Computed values

| Compound | Space group | Case | Theory | Remark | Highest Γ-point phonon frequency [1/cm] | measured |
|---|---|---|---|---|---|---|
| beta-lead dioxide | - | -3% axial strain in the [001] direction | PBEsol | without LO-TO splitting | 628 | unstrained PbO2 (P42/mnm): highest zone-centre phonon 653 cm⁻¹ (Raman) |
| In4AlN3Sb2 | Cm | - | PET-OMat-S (machine-learned potential) | doubtful: it relaxed to a cell whose proportions differ from the given one's by over 8%; without LO-TO splitting | 661 | - |
| CuAu-I ordered Ga0.5In0.5As | No. 115 | -1% equibiaxial strain in (001) | PET-OMat-S (machine-learned potential) | without LO-TO splitting | 233 | - |
| Ti6ZnSn | P-6m2 | - | PET-OMAD-S (machine-learned potential) | without LO-TO splitting | 273 | - |
| BN | F-43m | - | PBEsol | without LO-TO splitting | 1047 | highest zone-centre phonon 1055 cm⁻¹ (zinc blende, UV Raman) |
| ordered Si0.5Ge0.5 | No. 11 | (001) in-plane biaxial strain of +2%, no out-of-plane cell relaxation | Tersoff (force field) | without LO-TO splitting | 492 | Si0.5Ge0.5 (diamond-type random alloy, Fd-3m): highest zone-centre phonon 490 cm⁻¹ (film, 300 K, Raman scattering) |
| antiperovskite Ca3SnO | No. 221 | - | MACE-MPA-0+D3(BJ) (machine-learned potential) | without LO-TO splitting | 288 | - |
| ordered InTe0.5Se0.5 | - | two-dimensional (2D) nanosheet | r²SCAN | without LO-TO splitting | 212 | - |
| ordered Hg0.5Zn0.5Se | No. 156 | - | PET-OMat-S (machine-learned potential) | without LO-TO splitting | 213 | - |
| Al2GaNP2 | No. 156 | under 3 GPa pressure | PET-OMAD-S+D3(BJ) (machine-learned potential) | without LO-TO splitting | 703 | - |
| trigonal Se | P3221 | - | PBE+D3(BJ) | without LO-TO splitting | 203 | highest zone-centre phonon 237 cm⁻¹ (trigonal, A1 Raman) |
| WTe2 (tungsten ditelluride) | - | two-dimensional (2D) nanosheet | MACE-MPA-0 (machine-learned potential) | without LO-TO splitting | 234 | - |
| TiVSi4 | No. 22 | - | PET-OMat-S (machine-learned potential) | without LO-TO splitting | 455 | - |
| Si2CGe | No. 156 | -1.2% axial strain in the [0001] direction | r²SCAN | without LO-TO splitting | 737 | - |
| YScAl2O6 | P-3m1 | - | MACE-MPA-0 (machine-learned potential) | without LO-TO splitting | 790 | - |
| Hg2ZnS2Se | P3m1 | -3% uniaxial strain along [1-100] | PET-OMat-S (machine-learned potential) | without LO-TO splitting | 275 | - |